Computed values

Compound & Symmetry & Case & expt. & Functional & Result \\
\hline
Zn2SiO4 & I-42d & - & - & r²SCANh & high-frequency dielectric constant ε∞ 3.09; frequency of the lowest Γ-point optical mode 106 cm-1; max. Gamma-point phonon frequency (incl. LO/TO splitting) 1005 cm-1 \\
MgSbO3 & R3 & - & - & Boltzmann equation in r²SCAN & mean fractional phonon linewidth at T = 300 K from r²SCAN Boltzmann transport calculations 22.00 % \\
Co2Ca3O6 & R-3c & - & - & r2SCAN & atomic volume 11.1 Å^3/atom \\
Ir7Pt & Fm-3m & - & - & r²SCAN+rVV10 & E_form 0.05 eV per atom \\
ordered ZnGe0.5Si0.5N2 & Pmn21 & - & - & HSE06 & κph(300 K) along a from HSE06 Boltzmann transport calculations 63.20 W/m-K; κL along b at 300 K (BTE, HSE06) 51.49 W/m-K; phonon thermal conductivity along c at 300 K from Boltzmann transport calculations with the HSE06 hybrid functional 64.51 W/m-K; HSE06 BTE mean free path Λ50 at 50% thermal conductivity accumulation at 300 K 557.5 nm; κL,avg (300 K, isotopically pure, BTE, HSE06) 64.78 W/m-K; four-phonon scattering fraction for heat-carrying phonons at 300 K (BTE, HSE06) 3.3 % \\
wurtzite BeSe & - & - & BeSe (F-43m): cohesive energy = 725 kJ/mol (heats of formation); BeSe (sphalerite, F-43m): density = 4.315 g/cm³ & r2SCAN & calculated density 4.23 g/cm³; cohesive energy of the solid 4.10 eV per atom \\
Si2ON2 & Cmc21 & temperature: 300, mass of: O, mass: 64.0 & - & Boltzmann equation in the hybrid HSE06, with O's mass set to 64 & HSE06 Boltzmann-transport mean phonon thermal conductivity at 300 K with mass substitution on one element 75.38 W/m-K; lattice thermal conductivity along the most conductive direction at 300 K from the Boltzmann transport equation (HSE06, atomic mass of one element changed) 84.52 W/m-K; lattice thermal conductivity along the least conductive direction at 300 K (BTE, HSE06, atomic mass of one element changed) 61.32 W/m-K; lattice thermal conductivity anisotropy ratio κ_max/κ_min at 300 K (BTE, HSE06, one element's mass changed) 1.38; mean lattice thermal conductivity κl at 300 K from HSE06 Boltzmann transport, with all elements monoisotopic and one assigned a different mass 77.14 W/m-K; mean frequency-normalised phonon broadening at 300 K from HSE06 Boltzmann transport with one element's atomic mass artificially changed 0.30 % \\
Ba2Zr7O16 & R-3 & temperature: 300, grain: 20, mass of: Zr, mass: 178.5 & - & Boltzmann equation in r²SCAN, with Zr's mass set to 178.5 & κl,avg (T = 300 K, grain size 20 nm, BTE/r2SCAN, mass of one species altered) 2.37 W/m-K \\
Lu2CdO4 & Fd-3m & - & - & r²SCAN0 & theoretical minimum direct band gap 4.93 eV; calculated density 8.60 g/cm³; energy above the lowest-energy combination of other phases 47 meV atom⁻¹ \\
W5Si3N & P63/mcm & - & - & r2SCAN & shear modulus 105 GPa; elastic modulus 279 GPa \\
beta-GaS & - & - & - & r²SCAN+rVV10 & largest principal value of the r2SCAN BTE lattice thermal conductivity tensor at 300 K 40.89 W/m-K \\
DyAl2 & Fd-3m & - & - & PBEsol & phonon contribution to the resistivity at T = 300 K along the best-conducting axis 46.62 micro-ohm cm; electrical resistivity anisotropy ratio (max/min) 1.00; phonon-limited electrical resistivity at 77 K from the Ziman formula 6.63 micro-ohm cm; phonon-limited TCR at 300 K 0.373 % per K; electron mean free time in the Drude model at 300 K 8.4 fs; DFT-PBEsol intraband plasma frequency 3.53 eV \\
beta-AlLi5O4 & - & - & - & r2SCAN & κL along a at 300 K (BTE, r2SCAN) 10.39 W/m-K; phonon thermal conductivity along b at 300 K from r²SCAN Boltzmann transport calculations 7.70 W/m-K; c-axis phonon thermal conductivity κph at T = 300 K (Boltzmann transport equation, r²SCAN meta-GGA) 9.12 W/m-K; mean free path above which phonons carry half of the heat at 300 K (Boltzmann transport, r²SCAN) 25.3 nm; mean κ_lat at 300 K with no phonon–isotope scattering (r2SCAN phonon BTE) 9.15 W/m-K; Γ_4ph/Γ_total of heat-carrying phonons at 300 K (r2SCAN, BTE) 5.5 % \\
Ga2Ca3Ge3O12 & Ia-3d & temperature: 300 & - & Boltzmann equation in PET-MAD, on a structure that the potential relaxed and DFT didn't & wave-like tunneling fraction of κL at 300 K from the Boltzmann transport equation with a machine learning potential 14.00 %; MLIP-BTE ratio of four-phonon to total scattering for heat-conducting modes at T = 300 K 3.0 %; phonon mean free path at 50% cumulative lattice thermal conductivity at 300 K (BTE, machine-learning potential) 69.9 nm; lattice thermal conductivity along the a axis at 300 K from the Boltzmann transport equation with a machine learning interatomic potential 7.35 W/m-K; bb component of the lattice thermal conductivity tensor at 300 K (BTE with MLIP force constants) 7.35 W/m-K; phonon thermal conductivity along the c axis at 300 K from the BTE with an ML potential 7.35 W/m-K \\
PbSb2O6-type SrSb2O6 & P-31m & - & - & r²SCAN+rVV10 & net spin moment 0.00 Bohr magnetons per atom \\
orthorhombic WF6 & - & - & volume = 14.36 Å³/atom (diffraction) & r²SCAN+rVV10 & atomic volume 13.5 Å^3/atom \\